DFT results

Within r²SCAN, Cr$_{2}$GeC in P6$_{3}$/mmc is found to have a cell volume per atom of 11.8 Å^3/atom.

Ni5O6 in C2/m was studied in r2SCAN+U, where its cell volume per atom equals 9.6 Å^3/atom.

Sr2Zn2SiN4 in P21/c was studied in r²SCAN, where its cell volume per atom equals 17.8 Å^3/atom.

the lanthanum nickel oxide La$_{2}$NiO$_{5}$ in C2/c was studied in r²SCAN, where its cell volume per atom equals 13.5 Å^3/atom.

When Be3N2 (Ia-3) is measured, the volume is 6.75 Å³/atom (diffraction). Within r²SCAN, Be3N2 in Ia-3d is found to have a cell volume per atom of 6.6 Å^3/atom.

HfGe2N4 in R-3m was studied in r²SCAN, where its cell volume per atom equals 12.1 Å^3/atom.

the Al-Sn-Bi compound AlSn$_{2}$Bi in R3m was studied in r2SCAN+rVV10, where its cell volume per atom equals 33.6 Å^3/atom.

Within r2SCAN+rVV10, the zinc scandium sulfide Zn$_{2}$Sc$_{2}$S$_{5}$ in P2$_{1}$/c is found to have a cell volume per atom of 19.6 Å^3/atom.